Computed values

Crystal	Symmetry	Case	lab value	Method	Remark	Result
Al$_3$Pt$_2$	P$\bar{3}$m1	-	formation enthalpy = -475 kJ/mol (quoted from the de Boer and Pretorius compilations)	HSE06+D3	-	ΔH$_f$ -1.11 eV atom⁻¹
CaZn2P2	P-3m1	on the r2SCAN structure	-	QSGW	-	calculated VBM–CBM gap 1.98 eV
zircon-type holmium orthophosphate	-	-	highest zone-centre phonon = 1055 cm⁻¹ (295 K, micro-Raman)	SCAN	without LO-TO splitting	maximum zone-center phonon frequency (no LO-TO splitting) 1063 1/cm
galena (lead sulphide)	-	r2SCAN+rVV10 optimized structure	electronic permittivity = 17.2	r2SCAN+rVV10 with independent particles and r2SCAN+rVV10's gap	-	high-frequency dielectric constant 14.7
rock-salt lithium iodide	-	-	shear modulus = 10.89 GPa (NaCl structure, polycrystal, 298 K, Voigt-Reuss-Hill average of single-crystal constants, from single-crystal elastic constants), Young's modulus = 27.45 GPa (NaCl structure, polycrystal, 298 K, Voigt-Reuss-Hill average of single-crystal constants, from single-crystal elastic constants), Poisson's ratio = 0.264 (single crystal, 300 K), C11 = 28.5 GPa (rock salt, single crystal), C12 = 14 GPa (300 K)	HSE	-	shear modulus of a randomly oriented polycrystal 12.9 GPa; isotropic Young's modulus 31.8 GPa; polycrystalline Poisson's ratio ν 0.234; elastic constant C$_{11}$ 33.4 GPa; elastic constant C$_{12}$ 13.1 GPa; elastic constant C$_{13}$ 13.1 GPa
bcc niobium metal	-	-	volume = 18.56 Å³/atom (diffraction)	OFR2	-	average volume per atom 17.9 Å3/atom
CuInTe2	I-42d	-	formation enthalpy = -107.1 kJ/mol	r2SCAN+rVV10	-	ΔH$_f$ -0.33 eV atom⁻¹
Cs2AgSbCl6 double perovskite	Fm-3m	-	volume = 30.32 Å³/atom (213 K, diffraction)	B3LYP	-	average volume per atom 33.2 Å3/atom
orthorhombic terbium manganite	-	-	a = 5.838 Å (295 K, neutron diffraction, on the paper's own axes)	r²SCAN	-	cell length a 5.836 Å; lattice parameter b 7.371 Å; c-axis lattice parameter 5.272 Å
3C-SiC	F-43m	-	refractive index = 2.639 (3C, at 633 nm, 300 K, electro-optic coefficient measurement); SiC (α (4H or 6H)): size of the birefringence = 0.043 (single crystal, at 589 nm)	revPBE	of the electrons alone, at long wavelengths	index of refraction 2.65; birefringence δ 0.000
C15 Co$_2$Ta	-	-	-	r²SCAN	-	Co spin magnetic moment m$_s$ 1.51 μB
MnPt	P4/mmm	on the r2SCAN structure	-	RPA	from α-Mn	ΔH$_f$ -0.73 eV atom⁻¹
huntite-type gadolinium ferroborate	-	-	volume = 9.87 Å³/atom (297 K, diffraction)	r²SCAN	-	average volume per atom 10.0 Å3/atom
C14 Mn$_2$Hf	-	-	formation enthalpy = -61 kJ/mol (give or take 0.021, by direct synthesis calorimetry)	GGA-PBEsol	-	ΔH$_f$ -0.25 eV atom⁻¹
B1 strontia	-	-	smallest direct gap = 5.79 eV (NaCl type, single crystal, 2 K, direct gap at X point)	HSE	-	calculated direct gap E$_g$^dir 4.88 eV
tetragonal lead titanium oxide	-	-	volume = 12.62 Å³/atom (298 K, diffraction)	r2SCANh	-	average volume per atom 13.2 Å3/atom